DFT results

Compound & Symmetry & Case & Functional & Remark & Result & observed \\
\hline
vacancy-ordered double perovskite rubidium hexachlorostannate(IV) & - & Cl$_{Sn}$ (q = 0) center, 36-atom cell & rSCAN & doubtful & computed maximum gap around the Fermi energy 0.980 eV & undoped Rb2SnCl6 (Fm-3m): optical gap = 4.42 eV (powder, diffuse reflectance) \\
HfZr2TiN4 & Pmm2 & neutral Zr vacancy (site 2 of 2), 32-atom cell, from the pure elements & DFT-PBEsol & - & formation energy E$_f$ 3.60 eV & - \\
tetragonal rutile tin(IV) oxide(001) surface & - & 8.1 Å film & DFT (LDA) & - & conduction band minimum below the vacuum level 6.34 eV & SnO2 (P42/mnm): electron affinity = 4.9 eV \\
Al2InGaO6 & P-3m1 & Cl substituting for O (next to 1 Al and 3 Ga), 16.7% Cl & HSEsol & - & computed maximum gap around the Fermi energy 1.365 eV; computed energy separation between the highest filled and lowest empty states 0.000 eV & - \\
ordered Bi$_2$Se$_{0.5}$S$_2$Te$_{0.5}$ & Cm, #8 & - & DFT (LDA) & - & CBM effective mass 0.17 m₀ & - \\
Li$_2$GeTeO$_6$ & R3, #146 & V$_{Ge}$ (q = 0) center, 40-atom cell & DFT-r2SCAN & - & net magnetic moment of the simulation cell (spin only) 4 μB; maximum spin magnetic moment on a single atom 0.536 μB & - \\
GaAlNP & Pmm2, #25 & - & DFT-PBE & - & cell length a 3.512 Å; lattice parameter b 3.572 Å; c-axis lattice parameter 4.948 Å & - \\
m-zirconium(IV) oxide(001) surface & - & 8.0 Å film & rigid-ion Morse (force field) & - & surface energy per unit area 2.51 J/m2 & ZrO2 (monoclinic, P21/c): mean surface energy = 3.4 J/m² (surface enthalpy, anhydrous surface, averaged over facets, calorimetry on nanoparticles) \\
ordered In$_{0.6}$Ga$_{0.4}$P$_{0.8}$As$_{0.2}$(11$\bar{2}$0) surface & R3m, #160 & 4.1 Å film & DFT (LDA) & doubtful: it includes the strain energy of another functional's geometry & surface energy per unit area 0.66 J/m2 & - \\
PdBr$_2$ (palladous bromide) & R$\bar{3}$m, #166 & atomically thin sheet, 2 layers & DFT (LDA) & - & work function φ 5.68 eV & - \\
NiAs-type NiBi & P63/mmc & - & DFT-PBEsol & - & cell length a 4.098 Å; c-axis lattice parameter 5.182 Å & a = 4.08 Å (NiAs type) \\
WSSe & R3m, #160 & - & PBE+D3(BJ) & - & formation energy from the elements -0.74 eV per atom & - \\
YGe$_2$SbTe$_5$ & P3m1, #156 & - & PW91 & doubtful: it includes the strain energy of another functional's geometry & formation energy from the elements -0.46 eV per atom & - \\
TiBr$_4$ (titanium(IV) bromide) & C2/c, #15 & - & r²SCAN+D3(BJ) & - & avg. NN distance (Br) 2.432 Å & - \\
AlP (aluminum monophosphide) & - & atomically thin sheet & DFT-HSE06 & - & IP 5.82 eV & - \\
La$_3$ScO$_6$ & R3, #146 & - & optB88-vdW & - & formation energy from the elements -3.76 eV per atom & - \\
GeS (germanium(II) sulfide) & - & Sb$_{S}$ center in a sheet, 6.25% Sb & DFT-PBE & - & work function φ 4.46 eV & - \\
Sn$_3$Ge$_3$P$_5$N$_3$ & P$\bar{6}$, #174 & - & DFT-HSE06 & - & computed band gap 0.00 eV & - \\
tetragonal tungsten silicide & - & Nb$_{W}$ center, 1 in 9 & DFT-PBEsol & - & mean density of states in a window of roughly ±0.4 eV centred on E$_F$ 0.172 states/eV per atom & - \\
SnHfO$_3$ & R$\bar{3}$, #148 & atomically thin sheet, 1 layer & r²SCAN+rVV10 & - & IP 5.86 eV & - \\
ordered Cd$_{0.75}$Zn$_{0.25}$S$_{0.5}$Se$_{0.5}$ & P3m1, #156 & Ga$_{Zn}$ center, 1 in 4 & DFT-PBEsol & - & ΔE$_{sub}$ 0.83 eV & - \\
NiSi2 & Fm-3m & (110) surface, 5.7 Å film & DFT-PBE & doubtful: it includes the strain energy of another functional's geometry & surface energy per unit area 1.29 J/m2 & - \\
InGaTe$_5$(100) surface & I$\bar{4}$, #82 & 7.9 Å film & HSE06@PBE & - & computed band gap 1.88 eV & - \\
ordered Ga$_{0.5}$Al$_{0.5}$As$_{0.5}$Sb$_{0.5}$(11$\bar{2}$0) surface & P3m1, #156 & 4.1 Å film & DFT-PBE & - & computed E$_g$^dir 1.602 eV & - \\
Ga2Al3Sb5 & Cm & Si substituting for Ga (site 1 of 2), 1 in 6 & LAK & - & computed maximum gap around the Fermi energy 0.640 eV; computed energy separation between the highest filled and lowest empty states 0.000 eV & - \\
PtCrSb$_2$(10$\bar{1}$0) surface & P$\bar{3}$m1, #164 & 3.6 Å film & DFT-PBE & - & net spin moment 1.05 μB per atom & - \\
Au$_3$NbSe$_4$ & P$\bar{4}$3m, #215 & - & PET-OMAD-S (machine-learned potential) & - & formation energy from the elements -0.29 eV per atom & - \\
Ta$_2$BP(11$\bar{2}$0) surface & R$\bar{3}$m, #166 & 8.3 Å film & DFT-PBEsol & - & work function φ 4.48 eV & - \\
ordered Cs$_{0.25}$K$_{0.5}$Na$_{0.25}$ & P4/mmm, #123 & - & MACE-MPA-0 (machine-learned potential) & - & elastic stiffness constant C$_{44}$ 1.54 GPa; maximum zone-centre phonon frequency ω$_{max}$ of the modelled cell 76.77 1/cm; enthalpy of mixing ΔH$_{mix}$ from the P4/mmm end members CsK$_3$ and CsNa$_3$ 6.244 meV atom⁻¹ & - \\
IrCu & R-3m & (11-20) surface, 8.0 Å film & BLYP & - & work function φ 4.37 eV & - \\
ordered W$_{0.75}$Mo$_{0.25}$Si$_2$ & Cmmm, #65 & Al$_{Si}$ center (next to 1 Mo, 5 Si and 4 W), 1 in 24 & DFT-PBE & - & mean density of states in a window of roughly ±0.4 eV centred on E$_F$ 0.159 states/eV per atom & - \\
CuPt-ordered GaP$_{0.5}$As$_{0.5}$(11$\bar{2}$0) surface & - & 5.9 Å film & PET-OMAD-S (machine-learned potential) & - & surface energy per unit area 0.77 J/m2 & - \\